First-principles data

zircon-type yttrium arsenate in I41/amd
functional: vdW-DF2
length of lattice vector a: 7.214 Å
cell length c: 6.473 Å
experimental value: a = 7.039, c = 6.272 Å (chernovite, single crystal)

monoclinic rubidium tetrachloroaurate in C2/c
functional: HSE06
length of lattice vector a: 12.629 Å
b lattice parameter: 6.004 Å
cell length c: 10.376 Å
angle between the a and c axes: 102.03 degrees
experimental value: b = 5.902 Å (crystal structure determination, on the paper's own axes)

pyrite-type osmium ditelluride
functional: BEEF-vdW
length of lattice vector a: 6.501 Å
experimental value: a = 6.37 Å (C2 (pyrite type))

orthorhombic Ca10Ge16B6O51 in Pba2
functional: PBE0
length of lattice vector a: 15.126 Å
b lattice parameter: 26.397 Å
cell length c: 4.726 Å

CsCl-type TiFe
functional: vdW-DF3-opt2
length of lattice vector a: 2.929 Å
experimental value: a = 2.978 Å (bcc, 298 K)

FeB-type YNi in Pnma
functional: BEEF-vdW
length of lattice vector a: 7.105 Å
b lattice parameter: 4.199 Å
cell length c: 5.486 Å
experimental value: a = 7.156, b = 4.124, c = 5.515 Å (diffraction, on the paper's own axes)

B2 NiGa in Pm-3m
functional: optB88-vdW
length of lattice vector a: 2.918 Å
experimental value: a = 2.896 Å

orthorhombic gadolinium manganite in Pnma
functional: PBE
length of lattice vector a: 5.956 Å
b lattice parameter: 7.419 Å
cell length c: 5.345 Å
experimental value: a = 5.318, b = 5.866, c = 7.431 Å (orthorhombic distorted perovskite (Pbnm), single crystal, Pbnm setting, on the paper's own axes)